Compound & Space group & Case & observed & Functional & Remark & Result \\
\hline
titanium fluoride TiF & R-3m, No. 166 & - & - & HSE06+D3(BJ) & - & volume per atom 12.5 Å³/atom \\
rutile PbO$_{2}$ & - & under biaxial strain of -2.4% in the (100) plane & unstrained PbO2 (P42/mnm): volume 13.87 Å³/atom (diffraction) & HSE06 & - & volume per atom 13.7 Å³/atom \\
Ga$_{2}$SiGeTe$_{2}$ & Cm, No. 8 & - & - & HSE06 & - & theoretical energy gap 1.04 eV \\
cesium potassium sodium hydride CsK$_{2}$Na$_{2}$H$_{5}$ & C2/m, No. 12 & - & - & r²SCAN+D3(BJ) & - & hole conductivity effective mass (directional harmonic mean) 1.587 m_0 \\
zinc vanadium fluoride ZnVF$_{6}$ & P312, No. 149 & - & - & r2SCAN & doubtful: the run may have ended in a false, metastable or unconverged electronic or spin state; without LO-TO splitting & top zone-centre optical mode 634 cm⁻¹ \\
F & R-3m, No. 166 & under 4.5 GPa & - & HSE06+D3 & - & volume per atom 11.9 Å³/atom \\
intermetallic RbAu & Fm-3m, No. 225 & - & - & GLLB-SC & - & theoretical lowest direct bandgap 5.443 eV \\
ordered Cs$_{0.5}$Na$_{2.5}$Bi & P3m1, No. 156 & - & - & HSE03 & - & theoretical energy gap 0.00 eV \\
intermetallic Sc$_{4}$RuAg$_{3}$ & P4/mmm, No. 123 & - & - & HSE06 & - & volume per atom 19.1 Å³/atom \\
lanthanum zinc germanide LaZn$_{2}$Ge$_{2}$ & P-3m1, No. 164 & - & - & HSE06 & - & lowest ω$_{opt}$(Γ) (< 0 if imaginary) 59.58 cm⁻¹ \\
MnFePt & Imm2 & on the lattice of MnFeNi & - & EV93 & - & theoretical energy gap 0.00 eV \\
AlB$_{2}$P$_{3}$ & P3m1, No. 156 & under 4 GPa & - & HSE06 & - & theoretical energy gap 0.63 eV \\
rubidium sodium cadmium telluride RbNaCdTe$_{2}$ & I-4m2, No. 119 & - & - & WC & - & theoretical lowest direct bandgap 0.964 eV \\
AgSeO3 & P2_1/m, no. 11 & - & - & MACE-MPA-0 (machine-learned potential) & - & bulk modulus B$_{0}$ 56 GPa \\
intermetallic CdTi & P-6m2, No. 187 & - & - & PBEsol & doubtful: two programs disagree under PBEsol & product of resistivity and electron mean free path along the c direction 162.7 10⁻¹⁶ Ω m² \\
LaPd2Si & R-3m & - & - & r2SCAN & without LO-TO splitting & top zone-centre optical mode 297 cm⁻¹ \\
Sc2CF2 & P-3m1 & - & - & PBEsol & - & static dielectric constant κ 25.2 \\
GaGe$_{2}$Sb & I-42d, No. 122 & - & - & HSE06 & doubtful & theoretical lowest direct bandgap 0.256 eV \\
Pb$_{2}$SnSTe$_{2}$ & P3m1, No. 156 & under biaxial strain of +1.6% in the (0001) plane & - & r²SCAN+rVV10 & - & volume per atom 31.0 Å³/atom \\
lead sulfide PbS$_{2}$ & Pnnm, No. 58 & - & - & PET-MAD-S 1.6 (machine-learned potential) & - & lowest ω$_{opt}$(Γ) (< 0 if imaginary) -41.67 cm⁻¹ \\
gallium sulfide GaS & Pnnm, No. 58 & +1% uniaxial deformation along [100] & unstrained GaS (β, P63/mmc): highest zone-centre phonon 360.7 cm⁻¹ (298 K, A1g mode, Raman) & PBEsol & without LO-TO splitting & top zone-centre optical mode 389 cm⁻¹ \\
calcium zirconium phosphide CaZrP$_{2}$ & R-3m, No. 166 & - & - & PBEsol & - & ΔE$_{f}$ -1.31 eV/atom \\
MgGa2O4 & Cmcm & - & - & PBEsol & - & ΔE$_{f}$ -2.12 eV/atom \\
scandium tungsten fluoride ScWF$_{6}$ & Fm-3m, No. 225 & - & - & LDA & - & volume per atom 16.0 Å³/atom \\